crystal & symmetry & system & observed & method & result \\
\hline
Si & C2/m & - & Si (α): density = 2.33 g/cm³ (298 K) & DFT (PBEsol) & lattice constant a 13.82 Å; lattice constant b 3.846 Å; lattice constant c 6.333 Å; density 2.232 g/cm³; mean distance to the nearest neighbour 2.339 Å; β of the conventional cell 96.75 ° \\
In1 N5 Sc2 Y2 & I4/mmm & - & - & DFT (PBE) & lattice constant a 3.359 Å; lattice constant c 23.40 Å; density 5.692 g/cm³; mean distance to the nearest neighbour 2.280 Å; shortest distance between two atoms 2.232 Å \\
Br2 I2 Pb1 Sn1 & - & sheet & - & DFT (PBE) & lattice constant a 4.518 Å; lattice constant b 7.817 Å; mean distance to the nearest neighbour 3.111 Å; height between the outermost atoms 3.885 Å; mean distance from Br to its 3 nearest neighbours 3.054 Å; mean distance from I to its 3 nearest neighbours 3.251 Å \\
Al3 As8 Ga5 & P3m1 & Si replacing Ga (site 5 of 5), on 1 of 15 sublattice sites & - & DFT (PBE) & lattice constant a 4.072 Å; lattice constant c 26.60 Å; mean distance from the doped site to its 4 nearest neighbours 2.443 Å; change in volume per atom 0.293 % \\
Cd1 Se1 Te1 Zn1 & R3m & - & - & DFT (PBEsol) & lattice constant a 4.305 Å; lattice constant c 21.00 Å; density 5.682 g/cm³; mean distance to the nearest neighbour 2.537 Å; mean distance from Se to its 4 nearest neighbours 2.591 Å; mean distance from Te to its 4 nearest neighbours 2.674 Å \\
α-NaVO3 & - & - & a = 10.543, b = 9.458, c = 5.876 Å (powder XRD, on the paper's own axes), density = 2.91 g/cm³ (α, monoclinic, single crystal, calculated from measured cell, X-ray density) & DFT (PBEsol) & lattice constant a 10.65 Å; lattice constant b 9.536 Å; lattice constant c 5.897 Å; density 2.874 g/cm³; mean distance to the nearest neighbour 1.815 Å; β of the conventional cell 109.8 ° \\
four-layer hexagonal BaRuO3 & - & In replacing Ru, on 1 of 8 sublattice sites & - & DFT (PBEsol) & lattice constant a 5.707 Å; lattice constant c 9.564 Å; mean distance from the doped site to its 6 nearest neighbours 2.137 Å; change in volume per atom 2.486 % \\
Cd1 Mg2 O4 Zn1 & R3m & In replacing Cd, on 1 of 4 sublattice sites & - & DFT (PBE) & lattice constant a 3.114 Å; lattice constant c 30.95 Å; mean distance from the doped site to its 6 nearest neighbours 2.304 Å; change in volume per atom 0.934 % \\
Hg1 Mg2 O4 Zn1 & Pmmm & Sb replacing Mg (site 1 of 2), +1% equibiaxial strain parallel to (100), Sb doping level 12.5% & - & DFT (PBEsol) & lattice constant a 4.553 Å; lattice constant b 4.504 Å; lattice constant c 4.522 Å; mean distance from the doped site to its 6 nearest neighbours 2.368 Å; change in volume per atom 2.965 % \\
MnCoPdNi5 & P4/mmm & - & - & DFT (PBEsol) & lattice constant a 3.570 Å; lattice constant c 7.072 Å; density 9.467 g/cm³; mean distance to the nearest neighbour 2.455 Å; mean distance from Co to its 12 nearest neighbours 2.463 Å \\
L10 MnGa & - & at a (001) biaxial strain of +1.5% & - & DFT (PBEsol) & lattice constant a 2.727 Å; lattice constant c 3.510 Å \\
TaNbO5 & Pmn21 & - & - & DFT (PBEsol) & lattice constant a 3.824 Å; lattice constant b 3.898 Å; lattice constant c 12.93 Å; density 6.099 g/cm³; mean distance to the nearest neighbour 1.876 Å; shortest distance between two atoms 1.797 Å \\
Al2 Hg1 Se4 & C2 & - & Al2 Hg1 Se4 (spinel, Fd-3m): density = 6.06 g/cm³ (metastable high-pressure phase, X-ray density) & DFT (PBEsol) & lattice constant a 8.115 Å; lattice constant b 10.78 Å; lattice constant c 5.739 Å; density 5.338 g/cm³; mean distance to the nearest neighbour 2.444 Å; mean distance from Al to its 4 nearest neighbours 2.409 Å \\
Ta3NbTi2C6 & Pm & - & - & DFT (PBE) & lattice constant a 5.429 Å; lattice constant b 3.141 Å; lattice constant c 7.681 Å \\
C2 Si1 Zr1 & Pmc21 & - & - & DFT (PBE) & lattice constant a 3.361 Å; lattice constant b 6.248 Å; lattice constant c 4.957 Å \\
Mo2 Se3 Te1 & P-3m1 & - & - & PBE+D3(BJ) & lattice constant a 3.331 Å; lattice constant c 25.96 Å \\